DFT results

monoclinic Ho2Cr2C3 (space group C2/m) | r2SCAN | elastic constant (C44) 59.2 GPa | elastic constant (C55) 93.0 GPa | elastic constant (C66) 100 GPa | elastic constant (C15) -33.5 GPa | elastic constant (C25) 11.8 GPa | elastic constant (C35) 27.7 GPa
monoclinic Ag8Zn3In2 (space group P2/m) | r2SCAN | calculated band gap 0.0 eV
K2Zn2Be3F12 (space group P213) | r2SCAN shifted to the HSE06 gap | refractive index at long wavelengths 1.38 | electronic permittivity 1.91 | refractive index at 589 nm 1.39 | Abbe number 120 | onset of direct absorption at 1 per μm 9.09 eV | calculated onset above band gap 0.85 eV
hexagonal Y4N3S (space group P6_3/mmc) | r2SCAN | bulk modulus 143 GPa
pyrochlore erbium stannate | r2SCAN | bulk modulus 193 GPa [experiment: bulk modulus 193 GPa (polycrystal, ultrasonic resonance)]
monoclinic YbMnF5 (space group C2/c) | HSE06 | sizes of the largest moments within atomic spheres (Mn) 4.17 μB | sizes of the largest moments within atomic spheres (Yb) 0.97 μB
orthorhombic HfTi2S (space group Cmcm) | r2SCAN | states at the Fermi level per eV per atom of its element (Hf 5d) 0.43 | states at the Fermi level per eV per atom of its element (Ti 3d) 0.86 | states at the Fermi level per eV per atom of its element (S 3p) 0.025
orthorhombic Sc5Pt4Ge6 (space group Immm) | r2SCAN | mean interband ε2 from 800 to 2500 nm 22
Mo2TeSe2S (space group P3m1) | r2SCAN+rVV10 | absorption of a small sphere in water (400 to 700 nm) 6.2 μm²/μm³ | absorption of a small sphere in water (700 to 1350 nm) 0.82 μm²/μm³
monoclinic Ti(HPO4)2·H2O (space group P2_1/c) | r2SCAN+rVV10 | elastic constant (C11) 108 GPa | elastic constant (C12) -10.4 GPa | elastic constant (C13) 17.4 GPa | elastic constant (C22) 100 GPa | elastic constant (C23) 18.6 GPa | elastic constant (C33) 42.4 GPa
monoclinic Cs2PbCu2Br6 (space group C2/m) | r2SCAN+rVV10 shifted to the HSE06 gap | refractive index at long wavelengths 1.98 | electronic permittivity 3.91 | refractive index at 589 nm 2.08 | birefringence at long wavelengths 0.073 | birefringence at 589 nm 0.096 | Abbe number 11
monoclinic Fr2LiF3 (space group C2/m) | r2SCAN | electron mass (at 17° from c) 0.40 m_e | electron mass (across that direction) 0.38 m_e
ZrCo5Ga7 (space group Imm2) | r2SCAN | mean Bader basin volume (Zr) 14.5 Å³ | mean Bader basin volume (Co) 12.5 Å³ | mean Bader basin volume (Ga) 14.2 Å³
RhBi4Te (space group C2/c) | r2SCAN+rVV10 | states at the Fermi level 0.40 per eV per atom
tetragonal LaTaAsO (space group P4/nmm) | r2SCAN | formation energy -2.1 eV/atom
orthorhombic MnAl2AsO8 (space group Cmmm) | r2SCAN+U | shear modulus 145 GPa | Young's modulus 359 GPa | Poisson ratio 0.24 | density 4.76 g/cm³ | hydrostatic bulk modulus 225 GPa | universal anisotropy index 0.82